At the vdW-DF3-opt2 level, Br2 Cd1 I2 Pb1 (space group C2/m) shows a formation energy from the elements of -1.0 eV atom⁻¹.

At the MS-PBEl level, Cu2 Hg1 S1 Se1 Sn1 Te2 (space group Cm) (remark: doubtful: it includes the strain energy of another functional's geometry) shows a formation energy from the elements of -0.2 eV atom⁻¹.

According to DFT-LDA, Na2LiAgBe4Sb4 (space group C2/m) (remark: doubtful: it includes the strain energy of another functional's geometry) has a formation energy from the elements of -0.1 eV atom⁻¹.

At the DFT (PBEsol) level, Au1 Pt1 Ti1 (space group P4/nmm) shows a formation energy from the elements of -0.7 eV atom⁻¹.

At the DFT (PBEsol) level, NiSiP (space group F-43m) shows a formation energy from the elements of -0.3 eV atom⁻¹.

At the DFT (PBEsol) level, Cd6 Mg1 Se3 Te4 (space group R3m) shows a formation energy from the elements of -0.5 eV atom⁻¹.

At the DFT (r2SCAN) level, As1 Bi3 Ga1 In3 (space group R3m) shows a formation energy from the elements of -0.1 eV atom⁻¹.

At the DFT (r2SCAN) level, Cd2HgS2Te (space group Imm2) shows a formation energy from the elements of -0.5 eV atom⁻¹.

According to DFT (PBEsol), Cs1 H2 K1 Pd1 (space group I4mm) has a formation energy from the elements of -0.2 eV atom⁻¹.

At the PET-MAD-S 1.6+D3(BJ) (machine-learned potential) level, Be1 Ca1 Si1 (space group F4̄3m) shows a formation energy from the elements of 0.0 eV atom⁻¹.

According to DFT-LDA, Ag1 Ba1 S2 Sc1 Te1 (space group Cmcm) (remark: doubtful: it includes the strain energy of another functional's geometry) has a formation energy from the elements of -1.4 eV atom⁻¹.

At the DFT (PBEsol) level, Cd3Hg3SeTe5 (space group Pmm2) shows a formation energy from the elements of -0.3 eV atom⁻¹.

At the vdW-DF3-opt1 level, Ca2 H1 N1 (space group R3̄m) shows a formation energy from the elements of -1.0 eV atom⁻¹.

According to DFT-LDA, NiAs-type CrTe has a formation energy from the elements of 0.2 eV atom⁻¹.

At the TPSS level, Ti4CN3 (space group Cmmm) (remark: doubtful: it includes the strain energy of another functional's geometry) shows a formation energy from the elements of -1.6 eV atom⁻¹.

At the optB88-vdW level, Pb4 Se5 Sr1 (space group Immm) (remark: doubtful: it includes the strain energy of another functional's geometry) shows a formation energy from the elements of -0.9 eV atom⁻¹.

According to PET-MAD-S 1.6 (machine-learned potential), Al3 In1 Sc6 Zn2 (space group I4mm) has a formation energy from the elements of -0.5 eV atom⁻¹.

According to LAK, TiNbRu4Al2 (space group P4/mmm) has a formation energy from the elements of -0.8 eV atom⁻¹.

According to hybrid DFT (HSE06), S2 Se2 Ti1 W1 (space group Cm) (remark: doubtful: it includes the strain energy of another functional's geometry) has a formation energy from the elements of -0.9 eV atom⁻¹.

According to PET-OMAD-S (machine-learned potential), Nb5 Ti1 (space group C2/m) has a formation energy from the elements of 0.0 eV atom⁻¹.

At the DFT (PBEsol) level, Ag2 Au1 Mg4 (space group R3̄m) shows a formation energy from the elements of -0.3 eV atom⁻¹.

According to DFT-LDA, Cl4 In1 K2 Rb1 (space group P2/m) (remark: doubtful: it includes the strain energy of another functional's geometry) has a formation energy from the elements of -1.8 eV atom⁻¹.

At the LAK level, Li3 S4 Sb1 (space group P4̄3m) (remark: doubtful: it includes the strain energy of another functional's geometry) shows a formation energy from the elements of -1.1 eV atom⁻¹.

At the DFT (PBEsol) level, Mg3Hg5S5Te3 (space group P3m1) shows a formation energy from the elements of -0.5 eV atom⁻¹.

At the optB88-vdW level, P1 Ti3 (space group Pm3̄n) shows a formation energy from the elements of -0.6 eV atom⁻¹.

At the SevenNet-0 (machine-learned potential) level, C1 Ti1 V1 (space group R3̄m) shows a formation energy from the elements of -0.6 eV atom⁻¹.

According to DFT (PBEsol), As2 Na2 Sn1 (space group P3̄m1) has a formation energy from the elements of -0.1 eV atom⁻¹.

Measurements on IrSi (Pnma) find a formation enthalpy of -133.89 kJ/mol, or -0.69383 eV/atom. According to hybrid DFT (HSE06), MnP-type IrSi (space group Pnma) (remark: doubtful: it includes the strain energy of another functional's geometry) has a formation energy from the elements of -0.9 eV atom⁻¹.

At the vdW-DF2 level, N3 Ta1 W2 (space group R32) shows a formation energy from the elements of -0.5 eV atom⁻¹.

As measured, Mn1 Te2 (Pa-3) has a formation enthalpy of -125 kJ/mol (at 298 K, from electromotive forces at 300–450 K). According to BEEF-vdW, Mn1 Te2 (space group P3̄m1) has a formation energy from the elements of -0.2 eV atom⁻¹.

As measured, Ta2O5 (phase not stated) has a formation enthalpy of -2050 kJ/mol (293 K). At the hybrid DFT (HSE06) level, Ta2O5 (space group Cmmm) (started as P2/m) shows a formation energy from the elements of -2.9 eV atom⁻¹.

At the vdW-DF3-opt2 level, Mg3AgZn2 (space group P4/mmm) (remark: doubtful: it includes the strain energy of another functional's geometry) shows a formation energy from the elements of -0.1 eV atom⁻¹.